compound  space group  functional  remark  result  measured
PtTe₂/In2Se3-up heterobilayer  -  HSE06 with r2SCAN's spin-orbit shift  unreliable, as it has next to no gap  calculated band gap of the bottom layer 1.50 eV; calculated band gap of the top layer 0.646 eV  -
ZnNi₃Ti₂  No. 164  DFT-r2SCAN  -  formation energy per atom -0.39 eV/atom  -
Fd-3m Ge(110) on Pnma Sb2S3(100)  -  r2SCAN+rVV10  -  work of separation per unit area 0.717 J m⁻²; shortest film–substrate distance 2.27 angstrom; dipole potential step across the interface 0.418 eV  -
Sn₆Mn₆Hf  No. 191  DFT-r2SCAN  -  theoretical density 8.37 g/cc; formation energy with respect to competing phases 15 meV/atom; cohesive energy per atom 3.56 eV/atom; electronic density of states at the Fermi level N(EF) 0.77 per eV per atom  -
Cmcm HfGe2(001) on Amm2 SrNb6O16(010)  -  r2SCAN+rVV10  -  shortest film–substrate distance 1.99 angstrom; dipole potential step across the interface -0.945 eV  -
P21/c Mg3P2O8(011) on P2/c ZnWO4(110), fit 2  -  r2SCAN+rVV10 with HSE06 band edges  -  valence band offset Ev(film) − Ev(substrate) -0.00375 eV; conduction band offset Ec(film) − Ec(substrate) 2.89 eV  -
Zn₄SeS₃  No. 121  DFT-r2SCAN  -  theoretical density 4.46 g/cc; formation energy with respect to competing phases 6 meV/atom; cohesive energy per atom 3.10 eV/atom  -
Zr₀.₉Si₀.₁O₂/4H-SiC interface  -  DFT-r2SCAN  a learned potential made the glass  density of the dielectric 4.92 g/cc; electronic contribution to the insulator's dielectric constant 4.24  -
GaSb/In₀.₆₂₅Al₀.₁₂₅Ga₀.₂₅As₀.₆₈₇₅Sb₀.₃₁₂₅ heterojunction on GaSb(001)  -  HSE06 + SOC  -  conduction band offset Ec(second layer) − Ec(first layer) -0.567 eV; valence band offset Ev(first layer) − Ev(second layer) 0.347 eV; calculated band gap of the first layer 0.589 eV; calculated band gap of the second layer 0.369 eV  -
P3̄m1 SiTe₂(0001)/P1̄ HfZrO₄(101) [baddeleyite (-101)], lattice match 3  -  r2SCAN+rVV10  this method failed a lab check: work of separation  work of separation per unit area 0.573 J m⁻²  -
Pm-3m YAg(100) on Pnnm In4Se3(100)  -  r2SCAN+rVV10  this method failed a lab check: work of separation  work of separation per unit area 2.73 J m⁻²  -
I4/mcm KN₃(101)/P4₂/mnm TiO₂(100)  -  r2SCAN+rVV10  -  work of separation per unit area 0.614 J m⁻²; shortest film–substrate distance 2.10 angstrom; dipole potential step across the interface -0.964 eV  -
P3̄m1 TiS₂(0001)/P4̄m2 InGaSb₂(112) [zincblende (110)] stack  -  r2SCAN+rVV10 with HSE06 band edges  -  valence band offset Ev(film) − Ev(substrate) -0.236 eV; conduction band offset Ec(film) − Ec(substrate) 0.266 eV  -
Pm3̄m RuAl(100)/Pa3̄ ZnSe₂(100)  -  r2SCAN+rVV10  this method failed a lab check: work of separation  work of separation per unit area 3.44 J m⁻²  -
Immm Li₂PdO₂(001)/P3₂21 SiO₂(101̄1), lattice match 2  -  r2SCAN+rVV10  -  shortest film–substrate distance 1.63 angstrom  -
Fm3̄m Pd(111)/R3m GeTe(112̄0)  -  r2SCAN+rVV10  -  shortest film–substrate distance 2.31 angstrom; dipole potential step across the interface 0.565 eV  -
P4̄2₁m BaSe₃(100)/R3̄c Al₂O₃(0001) stack  -  r2SCAN+rVV10 with HSE06 band edges  -  valence band offset Ev(film) − Ev(substrate) 3.05 eV; conduction band offset Ec(film) − Ec(substrate) -3.29 eV  -
I4̄2m Cu₂CdGeTe₄(110)/P6₃/mmc WSe₂(0001)  -  r2SCAN+rVV10  -  work of separation per unit area 0.230 J m⁻²; shortest film–substrate distance 2.43 angstrom; dipole potential step across the interface 0.630 eV  -
Fm3̄m TiN(100)/P6₃/mmc SrCuAs(101̄0)  -  r2SCAN+rVV10 with HSE06 band edges  this method failed a lab check: a barrier's change between two metals on one substrate  electron Schottky barrier 0.439 eV; hole Schottky barrier 0.0854 eV  -
I4/mmm Ba₂ZnN₂(001)/P4₂/mnm SnO₂(100), lattice match 3  -  r2SCAN+rVV10  -  work of separation per unit area 1.09 J m⁻²; shortest film–substrate distance 2.62 angstrom; dipole potential step across the interface -4.12 eV  -
Al₃Na₇O₈  No. 2  DFT-r2SCAN  -  V/N 12.7 Å^3/atom  volume = 12.83 Å³/atom (diffraction)
BN on PtSe2  -  r2SCAN+rVV10  -  interlayer binding energy 15.5 meV Å⁻²; interlayer distance 3.49 angstrom; interlayer dipole step -0.198 eV  -
ML PtSe₂ contacted by NbN(100)  -  r2SCAN+rVV10  -  unrelaxed interfacial cleavage energy 1.63 J m⁻²; interlayer distance 2.65 angstrom; work function Φ of the contact 3.20 eV; change in E_vac after adding the 2D layer 1.50 eV  -
Fm3̄m Ir(111)/R3̄c LaAlO₃(0001), lattice match 3  -  r2SCAN+rVV10 with HSE06 band edges  this method failed a lab check: a barrier's change between two metals on one substrate  electron Schottky barrier 1.70 eV; hole Schottky barrier 3.54 eV  -